Computed values

Formula, Symmetry, System, measured, Method, Remark, Result
Li2ThC3N6, "P63/mcm, no. 193", -, -, r²SCAN, -, calculated direct gap Eg^dir 3.66 eV
sodium hydrogen fluoride, "Pnnm, no. 58", -, -, r²SCAN, -, magnetization M 0.0 μ_B/atom
KNaSO4, P3m1, -, -, r²SCAN, -, magnetization M 0.0 μ_B/atom
Al2Y2I, "P63/mmc, no. 194", -, -, r2SCAN+rVV10, -, formation energy from the elements -0.8 eV per atom
PtSnO4, P2/m, -, -, HSE, -, calculated bandgap 1.5 eV
ThAsTe, I4/mmm, -, -, r2SCAN+rVV10, -, min. plasma freq. over all directions 1.53 eV; highest Drude plasma frequency along any direction 4.54 eV; root-mean-square band velocity at EF 7.52 10⁵ m/s; ρλ 27.1 10⁻¹⁶ Ω m²; ρλ figure of merit along the optimum axis 20.0 10⁻¹⁶ Ω m²; ρλ along the worst axis 91.6 10⁻¹⁶ Ω m²
ErMoC2, Pnma, -, -, linear response in r2SCAN, -, λep 0.52
indium(I) bromide, "I41/amd, no. 141", -, "InBr (Cmcm): smallest direct gap = 2.33 eV (2 K, polarised reflection), density = 4.98 g/cm³", HSE06+D3, -, calculated direct gap Eg^dir 1.58 eV; mass per unit volume 5.26 g cm⁻³
MoScC2, "P63/mmc, no. 194", -, -, anisotropic Eliashberg theory in PBEsol, -, Tc obtained by solving the anisotropic Eliashberg equations 39.3 K
octalithium plumbate, "R-3, no. 148", -, -, r²SCAN, -, maximum eigenvalue of the hole effective-mass tensor 5.14 m0; energy separation to the next band at the valence band maximum 0.19 eV; smallest vertical gap to the next band up among states near the conduction band edge 4.59 eV; closest approach in energy of the top valence band to the next lower band around the VBM 0.00 eV; splitting between the spin-up and spin-down conduction band minima 0.00 eV; splitting between the spin-up and spin-down valence band maxima 0.00 eV
CaMg2Bi2, P-3m1, -, -, r²SCAN, -, high-frequency dielectric constant 10.76
Na3Tl, I4/mmm, -, -, "phonons alone in PBEsol, at 300 K", -, electronic mean free path ℓ at room temperature 6.0 nm
BaAs2, "P21/c, no. 14", -, -, "r2SCAN+rVV10 with independent particles and HSE06's gap, where absorption reaches 1 per μm", "by direct transitions alone, 0.40 eV above the indirect gap", photon energy at α = 1 × 10⁴ cm⁻¹ 1.31 eV
Li2SiCl6, "Fm-3m, no. 225", -, -, DFT-LDA, -, R(58.4 nm) from TDDFT 7.0 %; R(30.4 nm) from TDDFT 0.28 %; absorption length at 58.4 nm (TDDFT) 14.1 nm; absorption length at 30.4 nm (TDDFT) 375.5 nm; ratio of the absorption depth at 30.4 nm to that at 58.4 nm 26.6
AlLaSr2O5, "Pna21, no. 33", temperature: 300, -, GGA-PBEsol, -, "κL in the highest-conductivity direction (BTE, PBEsol, 300 K) 1.83 W/(m K); average lattice thermal conductivity of the isotopically pure crystal at room temperature (BTE, PBEsol) 1.68 W/(m K); PBEsol-BTE ratio of four-phonon to total scattering for heat-transporting modes at room temperature 12 %; thermal-conductivity-weighted median phonon mean free path Λ50 at room temperature (Boltzmann transport, PBEsol) 16.9 nm"
gallium sesquisulfide, "R-3m, no. 166", -, "Ga2S3 (monoclinic, Cc): band gap = 3.05 eV (single crystal, 300 K, thermoreflectance)", HSE, -, calculated direct gap Eg^dir 1.45 eV
CuCa2H5, "I4mm, no. 107", -, -, r²SCAN, -, magnetization M 0.0 μ_B/atom
AuNaS, "Cmcm, no. 63", -, -, "r2SCAN, of the electrons alone, at long wavelengths", -, birefringence Δn 0.589; refractive index n 2.281
Pd5InP, P4/mmm, -, -, r²SCAN, -, "r2SCAN square-wire resistivity ρ (w = 8 nm, T = 300 K) 34.6 micro-ohm cm"
TiLuNa3O5, "C2, no. 5", -, -, HSE, -, calculated direct gap Eg^dir 5.48 eV; mass per unit volume 5.12 g cm⁻³; E_compound − E_competing phases 59 meV/atom
TaBr2F2, "Immm, no. 71", -, -, rev-vdW-DF2, -, calculated bandgap 1.9 eV
Zn2NCl, "I-42d, no. 122", -, -, r2SCAN+D4, -, magnetization M 0.0 μ_B/atom
Y4BCF, "R-3m, no. 166", -, -, r²SCAN, -, maximum magnetic moment on an individual atom 0.35 μB; spontaneous magnetization 0.00 T; spin polarization ratio at the Fermi energy (absolute value) 0.0 %; energy by which FM order is favored over the best competing order -25 meV per magnetic atom
L12 CuNi3, -, -, -, r²SCAN, -, magnetization M 0.4 μ_B/atom